Calculated properties

lanthanum calcium oxyborate (space group Cm, no. 8)
functional: HSEsol
computed energy band gap: 5.99 eV

Pd2ZrSn (space group Fm-3m)
functional: vdW-DF3-opt2
average volume per atom: 17.9 Å3/atom

orthorhombic silicon disulfide (space group Ibam, no. 72)
functional: BEEF-vdW
average volume per atom: 28.0 Å3/atom
experiment: volume 24.96 Å³/atom (diffraction)

Tl₂TeI₆ (space group P2₁/c, no. 14)
functional: r2SCANh
ΔH_f: -0.45 eV/atom

rhombohedral perovskite cesium germanium tribromide
functional: PBE+D3
ΔH_f: -1.16 eV/atom

ThSi2-type BaGe2 (space group I41/amd)
functional: optB86b-vdW
ΔH_f: -0.58 eV/atom

fcc platinum
functional: GGA-PBEsol
site-resolved spin magnetic moment of Pt: 0.00 μB

skutterudite iridium triantimonide
functional: MS2
lattice constant a: 9.287 Å
experiment: a = 9.253 Å